Calculated properties

| crystal | space group | case | functional | remark | result | measured |
|---|---|---|---|---|---|---|
| CdHg2SeTe2 | P3m1 | - | PBE | - | elastic constant C44 11.51 GPa; Poisson's ratio (Hill) 0.341; speed of sound (longitudinal, polycrystalline) 2.826 km/s; isotropic aggregate VS 1.388 km/s; θD from elastic constants 142.6 K | - |
| Sm2AuAgSb4 | No. 115 | - | PET-OMat-S (machine-learned potential) | not the ground state | elastic constant C44 33.35 GPa | - |
| Al | - | - | PBEsol | - | elastic constant C44 39.47 GPa; Poisson's ratio (Hill) 0.315; speed of sound (longitudinal, polycrystalline) 6.856 km/s; isotropic aggregate VS 3.567 km/s; θD from elastic constants 469.3 K | C44 28.4 GPa (fcc, single crystal, 298 K), Poisson's ratio 0.334, longitudinal speed of sound 6.4 km/s (298 K), transverse speed of sound 3.1 km/s (torsion wave in bar), Debye temperature 390 K (fcc, calorimetric, approximate) |
| InBNP | No. 187 | - | PBE+D3 | doubtful | elastic constant C44 3.95 GPa; Poisson's ratio (Hill) 0.323 | - |
| Fe4Pt5Ni7 | No. 115 | - | MACE-MPA-0 (machine-learned potential) | - | elastic constant C44 120.2 GPa | - |
| MnWPAs | No. 156 | - | MACE-MPA-0 (machine-learned potential) | not the ground state | elastic constant C44 168.4 GPa; Poisson's ratio (Hill) 0.256; speed of sound (longitudinal, polycrystalline) 5.494 km/s; isotropic aggregate VS 3.145 km/s; θD from elastic constants 429.4 K | - |
| HgSnSeTe | No. 160 | - | SevenNet-l3i5 (machine-learned potential) | - | elastic constant C44 5.21 GPa | - |
| Al4As3Bi | P3m1 | - | PBEsol | doubtful | elastic constant C44 23.94 GPa; Poisson's ratio (Hill) 0.355; speed of sound (longitudinal, polycrystalline) 4.435 km/s; isotropic aggregate VS 2.105 km/s; θD from elastic constants 241.3 K | - |
| SrCaPBr | No. 123 | - | WC | - | elastic constant C44 20.41 GPa | - |
| TaTiC2 | P4/mmm | - | PET-OMat-S (machine-learned potential) | - | elastic constant C44 158.4 GPa; Poisson's ratio (Hill) 0.228; speed of sound (longitudinal, polycrystalline) 7.370 km/s; isotropic aggregate VS 4.377 km/s; θD from elastic constants 653.8 K | - |
| fluorite-type CoSi2 | Fm-3m | - | PBEsol | - | elastic constant C44 93.59 GPa; Poisson's ratio (Hill) 0.333; speed of sound (longitudinal, polycrystalline) 7.576 km/s; isotropic aggregate VS 3.792 km/s; θD from elastic constants 545.8 K | C44 84 GPa (single crystal, 298 K, ultrasonic), Debye temperature 520 K (calorimetric, low-temperature specific heat) |
| PbSi5N8 | No. 166 | keeping the GeSi5N8 lattice | PET-OMat-S (machine-learned potential) | - | elastic constant C44 200.2 GPa | - |
| MgSnBi2 | No. 160 | - | PET-MAD-S 1.6 (machine-learned potential) | - | elastic constant C44 8.29 GPa; Poisson's ratio (Hill) 0.345; speed of sound (longitudinal, polycrystalline) 2.617 km/s; isotropic aggregate VS 1.274 km/s; θD from elastic constants 127.4 K | - |
| Mg2TiSiO6 | No. 146 | - | MACE-MPA-0 (machine-learned potential) | - | elastic constant C44 77.14 GPa; Poisson's ratio (Hill) 0.264; speed of sound (longitudinal, polycrystalline) 8.852 km/s; isotropic aggregate VS 5.015 km/s; θD from elastic constants 776.1 K | - |
| rock-salt ZrN | No. 225 | - | AM05 | - | elastic constant C44 125.1 GPa; Poisson's ratio (Hill) 0.247; speed of sound (longitudinal, polycrystalline) 8.103 km/s; isotropic aggregate VS 4.694 km/s; θD from elastic constants 681.8 K | C44 138 GPa (295 K, neutron scattering), Poisson's ratio 0.25, Debye temperature 515 K (B1, calorimetric, computed per mole of metal atoms only, low-temperature specific heat) |
| beta-Sn3N4 | - | - | MACE-MPA-0+D3(BJ) (machine-learned potential) | - | elastic constant C44 26.59 GPa; Poisson's ratio (Hill) 0.381; Vickers hardness predicted by an empirical model 5.456 GPa; speed of sound (longitudinal, polycrystalline) 5.676 km/s; isotropic aggregate VS 2.490 km/s; θD from elastic constants 327.0 K | Sn3N4 (Fd-3m): Vickers hardness 11 GPa (load 1 N) |